formula; symmetry; system; functional; net magnetization [μB/atom]; experiment
Ti2Cu3; P4/nmm; (001)-plane biaxial strain: +3.6%; BLYP; 0.05; -
MnIr2Al3; P4/mmm; -; r²SCAN; 0.46; -
Sn2CuO3; P21/m; -; HSE; 0.16; -
Mo4ReS9Te; Cm; (001)-plane biaxial strain: -2.4%; mBEEF; 0.04; -
C4H24Cl2N8NiO8Te4; P-1; -; GGA-PBEsol; 0.03; -
Na2IrF6; P-31m; -; LDA; 0.10; -
ScPtCo2; P4/mmm; moments alternating up-down-up-down; WC; 0.00; -
VSe; Cmcm; ε_[010] = +3%, uniaxial; LDA+U; 0.00; -
MoVTe4; P-3m1; (0001)-plane biaxial strain: -2%; r2SCAN+rVV10; 0.17; -
SrCrS2; P4/nmm; on the lattice of BaCrS2; LDA; 0.94; -
FeCo3Pt; P21/m; at 8 GPa; r²SCAN; 1.75; -
NaCo3O2F6; P2_1/c; -; r²SCAN; 0.00; -
Ba2MnNiAs2N; P1; magnetic configuration: parallel; r²SCAN; 0.29; -
ilmenite-type NiTiO3; -; ε_[0001] = -1%, uniaxial; vdW-DF2; 0.40; unstrained NiTiO3 (R-3): saturation moment per atom = 0.446 μB (in a saturating field, 1.5 K, pulsed-field magnetisation)
MnNi7; Fm-3m; -; HSE; 1.18; -
U3RuRh2Sn3; P-6; -; PBEsol+SOC; 0.53; -